{"compound": "Ti₂CdP₂", "space_group": "No. 99", "system": "under 10 GPa", "method": "DFT-PBEsol", "density [g/cm³]": 4.932, "mean distance to the nearest neighbour [Å]": 2.398, "mean distance from the P site to its first shell of neighbours [Å]": 2.411}
{"compound": "Sb₂Al₃P₄As", "space_group": "No. 160", "method": "DFT-PBEsol", "density [g/cm³]": 3.526, "mean distance to the nearest neighbour [Å]": 2.429, "lattice constant a [Å]": 3.870, "lattice constant c [Å]": 57.01, "mean distance from the Sb site to its 4 nearest neighbours [Å]": 2.802}
{"compound": "Fe2CoPt", "space_group": "R3m", "method": "DFT-PBE", "density [g/cm³]": 11.74, "mean distance to the nearest neighbour [Å]": 2.511, "lattice constant a [Å]": 2.693, "lattice constant c [Å]": 24.72, "mean distance from the Pt site to its 12 nearest neighbours [Å]": 2.691}
{"compound": "Li₆FeCl₈", "space_group": "No. 225", "method": "DFT-PBE", "density [g/cm³]": 2.300, "mean distance to the nearest neighbour [Å]": 2.535, "lattice constant a [Å]": 10.32, "mean distance from the Fe site to its 6 nearest neighbours [Å]": 2.482, "observed": "a = 10.311 Å (neutron powder diffraction)"}
{"compound": "CdPb₃STe₃", "space_group": "No. 25", "method": "DFT-PBE", "density [g/cm³]": 5.640, "mean distance to the nearest neighbour [Å]": 2.864, "lattice constant a [Å]": 4.985, "lattice constant b [Å]": 9.513, "lattice constant c [Å]": 7.134, "mean distance from the Pb site to its 4 nearest neighbours [Å]": 3.068}
{"compound": "MoW₂NbC₄", "space_group": "No. 25", "method": "DFT-PBEsol", "density [g/cm³]": 11.94, "mean distance to the nearest neighbour [Å]": 2.179, "lattice constant a [Å]": 2.919, "lattice constant b [Å]": 5.670, "lattice constant c [Å]": 5.082, "mean distance from the Mo site to its 6 nearest neighbours [Å]": 2.195}
{"compound": "SiGe", "space_group": "No. 160", "method": "DFT-PBEsol", "density [g/cm³]": 3.929, "mean distance to the nearest neighbour [Å]": 2.385, "lattice constant a [Å]": 3.921, "lattice constant c [Å]": 47.96, "mean distance from the Ge site to its 4 nearest neighbours [Å]": 2.411}
{"compound": "NiTa₂P₃F₃", "space_group": "No. 8", "method": "PBE+D3(BJ)", "density [g/cm³]": 6.566, "mean distance to the nearest neighbour [Å]": 2.152, "lattice constant a [Å]": 13.51, "lattice constant b [Å]": 2.719, "lattice constant c [Å]": 8.717, "β of the conventional cell [°]": 115.7}
{"compound": "YLuO₃", "space_group": "No. 11", "method": "DFT-PBEsol", "density [g/cm³]": 8.153, "mean distance to the nearest neighbour [Å]": 2.197, "lattice constant a [Å]": 5.704, "lattice constant b [Å]": 3.579, "lattice constant c [Å]": 6.222, "β of the conventional cell [°]": 90.17}
{"compound": "Rb2SbBr6", "space_group": "Fm-3m", "system": "-1% biaxial strain in the (001) plane", "method": "DFT-PBEsol", "density [g/cm³]": 4.327, "mean distance to the nearest neighbour [Å]": 2.906, "shortest distance from Sb to its first shell of neighbours [Å]": 2.673, "longest distance from Sb to its first shell of neighbours [Å]": 2.682, "strain normal to the (001) plane [%]": 1.079}
{"compound": "CuPt-ordered Ga₂AsSb", "method": "DFT-PBE", "density [g/cm³]": 5.191, "mean distance to the nearest neighbour [Å]": 2.543, "lattice constant a [Å]": 4.236, "lattice constant c [Å]": 20.76, "mean distance from the Ga site to its 4 nearest neighbours [Å]": 2.596}
{"compound": "Ga₄Se₃Te₃", "space_group": "No. 8", "method": "PBE+D3(BJ)", "density [g/cm³]": 6.082, "mean distance to the nearest neighbour [Å]": 2.630, "lattice constant a [Å]": 15.38, "lattice constant b [Å]": 3.837, "lattice constant c [Å]": 8.371, "β of the conventional cell [°]": 96.39}